* C3HfNTi3 in #160, -1% biaxial strain in the (0001) plane: LAK density of states N(E) averaged over approximately EF ± 0.2 eV 0.160 states/eV per atom
* cubic perovskite cesium strontium fluoride: PET-MAD-S 1.6 (machine-learned potential) ΔHf -3.71 eV per atom
* FeKTe2 in #15: HSE06 calculated energy band gap 1.25 eV
* ordered Cd0.25Mg0.75Te in #8: PET-OMat-S (machine-learned potential) lowest Γ-point phonon frequency excluding acoustic modes (imaginary reported as negative) 34.45 cm⁻¹
* TaNbVN3 in P-6, -4.5% biaxial strain in the (0001) plane: PBE volume 10.1 Å3/atom
* wurtzite AlAs in P63mc, +3% biaxial strain in the (0001) plane, other dimensions held: LDA (remark: doubtful) total (electronic + ionic) dielectric constant 12.1 [experimental value: unstrained AlAs (F-43m): static permittivity 10.06 (300 K, derived from the measured refractive index)]
* ordered Hf0.5Zr0.5O2 in #115, +1.6% uniaxial strain along [110]: PBE (remark: doubtful) hole effective mass (harmonic mean over directions) 1.513 m_e
* rocksalt lanthanum phosphide in #225, -3% biaxial strain in the (001) plane: PBE+D3(BJ) strain energy 34.31 meV/atom, half-trace of the in-plane stress tensor (compression negative) -7.282 GPa
* ordered Na0.75Li0.25S in #164: LDA a 4.294 Å, lattice parameter c 9.605 Å, ρ 2.211 g/cc, mean distance to the closest neighbouring atom 2.463 Å, minimum first-shell coordination distance d_min of Na 2.704 Å, distance from Na to its farthest first-shell neighbor 2.853 Å
* ordered Ge0.1875Si0.8125 in #8, -0.8% biaxial strain in the (001) plane: GFN1-xTB (tight binding) hole effective mass (harmonic mean over directions) 0.273 m_e, strain energy 1.337 meV/atom, half-trace of the in-plane stress tensor (compression negative) -1.200 GPa
* rutile germania in #136, +1% biaxial strain in the (001) plane: GW (G₀W₀@PBEsol) calculated energy band gap 3.54 eV [experimental value: unstrained GeO2 (rutile, P42/mnm): band gap 4.68 eV (10 K, optical absorption)]
* Cs2ZrF4I2 in P4/mmm, on the lattice of Cs2ZrF4Br2: RPBE density of states at the Fermi level 0.421 states/eV per atom
* ordered AlP0.5Sb0.5 in #160, -1% biaxial strain in the (0001) plane: MACE-MPA-0 (machine-learned potential) lowest Γ-point phonon frequency excluding acoustic modes (imaginary reported as negative) 77.08 cm⁻¹
* CrMg2O9P2 in #45: PBE+U largest single-site spin moment (m_max) 2.240 Bohr magnetons
* CsCl-type CsI in Pm-3m: SevenNet-0 (machine-learned potential) volume 51.8 Å3/atom [experimental value: volume 47.62 Å³/atom (diffraction)]
* alpha-quartz SiO2 in P3221, -1.6% biaxial strain in the (0001) plane: LDA volume 11.8 Å3/atom [experimental value: unstrained SiO2 (P3121): volume 12.58 Å³/atom (diffraction)]
* In2GaPAs2 in P3m1: r2SCAN hole effective mass (harmonic mean over directions) 0.094 m_e
* O4VZr in #26, spins ferromagnetic: r2SCAN calculated energy band gap 0.25 eV
* KYS2 in R-3m: PBE a 4.048 Å, lattice parameter c 22.06 Å, ρ 3.058 g/cc, mean distance to the closest neighbouring atom 2.877 Å [experimental value: a = 4.022 Å (X-ray diffraction)]
* strontium aluminum niobate (Sr2AlNbO6) in #123: TPSS (remark: doubtful) electron band mass 0.39 m_e
* AsInNi6 in #123: WC calculated energy band gap 0.00 eV
* Sc2AgGeN4 in P-6m2: PBEsol a 3.591 Å, lattice parameter c 9.136 Å, ρ 5.313 g/cc, mean distance to the closest neighbouring atom 2.032 Å, minimum first-shell coordination distance d_min of Ag 2.073 Å, distance from Ag to its farthest first-shell neighbor 2.073 Å
* AsAuGaP in #25: PBEsol ρ 7.183 g/cc, mean distance to the closest neighbouring atom 2.370 Å, a 3.749 Å, length of lattice vector b 3.860 Å, lattice parameter c 5.953 Å, avg. NN distance at the Au site (4 neighbors) 2.452 Å
* Mo2P4TaW in #25: LAK (remark: doubtful: it includes the strain energy of another functional's geometry) ΔHf -0.62 eV per atom
* HfTi2Si3 in Cmmm, at 12 GPa: LDA calculated energy band gap 0.00 eV
* O6PbSrTi2 in #123, on the lattice of BaSrTi2O6: r²SCAN+rVV10 calculated energy band gap 2.15 eV [experimental value: Pb0.5Sr0.5TiO3 (alloy): optical gap 3.55 eV (film)]
* Cu3LiNi3Sn in #38: MACE-MPA-0 (machine-learned potential) volume 12.7 Å3/atom
* Sn2S3Se in Cm, at 1.5 GPa: HSE06@PBE calculated direct band gap 1.533 eV
* Co9MoTa2 in #160: MACE-MPA-0 (machine-learned potential) bulk modulus 232 GPa
* AgCl6Cs2Sc in #123: LDA volume 26.6 Å3/atom
* ordered Sn0.5Ge0.5S2 in #65: LAK density of states N(E) averaged over approximately EF ± 0.2 eV 0.059 states/eV per atom
* MgZn2O3 in I-4m2, +2.4% biaxial strain in the (001) plane: PBEsol a 3.315 Å, lattice parameter c 12.98 Å, ρ 4.728 g/cc, mean distance to the closest neighbouring atom 1.978 Å, minimum first-shell coordination distance d_min of Zn 1.980 Å, distance from Zn to its farthest first-shell neighbor 1.982 Å